Crystal; Symmetry; Case; Method; Remark; Atomic volume [Å3/atom]; experiment
SnSi4; Imm2; -; GFN1-xTB (tight binding); -; 23.7; -
FePd4Ni4; I4/mmm; -3% equibiaxial strain in (110); PET-OMat-S (machine-learned potential); -; 12.6; -
Co3Pt4Cu5; P3m1; uniaxial strain ∥ [11-20]: -0.75%; PET-OMat-S (machine-learned potential); -; 13.1; -
TaNb2Cr2N5; Imm2; P = 5 GPa; DFT (r2SCAN); -; 9.9; -
WTeO6; Cmmm; +0.8% equibiaxial strain in (100); PET-MAD-S 1.6 (machine-learned potential); -; 14.9; -
MnIn2SnO6; R3; -; DFT (PBEsol); -; 12.3; -
InGa5P2Sb4; P3m1; P = 4 GPa; SG4; -; 24.8; -
MgCuSTe; P4/mmm; -; MS-B86bl; -; 20.0; -
W3Ru2Ni; P4/mmm; -; MS-B86bl; -; 14.2; -
Anh-B (Mg14Si5O24); -; +2% equibiaxial strain in (001); hybrid DFT (HSE06); -; 10.0; unstrained Mg14Si5O24 (Pbam): volume 9.72 Å³/atom (diffraction)
MgAu2SiSe4; I-42m; -; hybrid DFT (HSE06); -; 24.7; -
MgMnRu4Ga2; Immm; -; PET-OMat-S (machine-learned potential); -; 14.0; -
TiZrCr; Imma; -; DFT (r2SCAN); -; 16.9; -
Y4Ni3Pt; P4/mmm; -; DFT (r2SCAN); -; 19.7; -
BaAs3; P21/c; -; DFT (r2SCAN); -; 29.2; -
wurtzite AlN; P63mc; -; TM; -; 10.4; volume 10.43 Å³/atom (diffraction)
orthorhombic NiGe; -; uniaxial strain ∥ [001]: -0.5%; DFT (PBEsol); -; 13.1; unstrained NiGe (Pnma): volume 13.40 Å³/atom (diffraction)
CH4N2Se; P4/nmm; -; r2SCAN+D3(BJ); -; 11.8; -
Ag7Au2; I4/mmm; -; DFT (r2SCAN); -; 17.3; -
Pb4SnS3Se2; I4/mmm; -; DFT (r2SCAN); -; 27.5; -
Hf4N3; C2/m; -2% equibiaxial strain in (001); DFT (PBEsol); -; 12.7; -
CaAt2; P-3m1; +2% equibiaxial strain in (0001); r2SCAN+D3(BJ); -; 44.6; -
SrTa2As2O11; Cm; -; hybrid DFT (HSE06); -; 14.8; -
Au3Ga2; P-3m1; -; DFT (PBEsol); -; 18.3; -
In2CS; I-42d; +3% uniaxial strain along [110]; DFT (PBEsol); -; 20.6; -
Ag2SnSe3; Cmc21; -; DFT (PBEsol); -; 27.0; -
Pb7SnS6Se2; P2/m; +1.5% equibiaxial strain in (100); DFT (r2SCAN); -; 27.6; -
RhCo2Ni; Pmm2; +0.75% equibiaxial strain in (001); MACE-MPA-0 (machine-learned potential); -; 12.0; -
NaBaZrNbO6; F-43m; -; DFT (PBEsol); -; 13.5; -
hcp Cd; -; P = 1.5 GPa; DFT (PBEsol); doubtful: the k-mesh, or the interpolation on it, may be too coarse; 20.3; Cd (P63/mmc) at ambient pressure: volume 21.59 Å³/atom (diffraction)
TlGaTe2; Ama2; -; PET-MAD-S 1.6 (machine-learned potential); -; 41.1; TlGaTe2 (I4/mcm): volume 30.48 Å³/atom (diffraction)
beta-Mg2V2O7; -; uniaxial strain ∥ [010]: +0.5%; DFT (r2SCAN); -; 12.1; unstrained Mg2V2O7 (P-1): volume 12.13 Å³/atom (diffraction)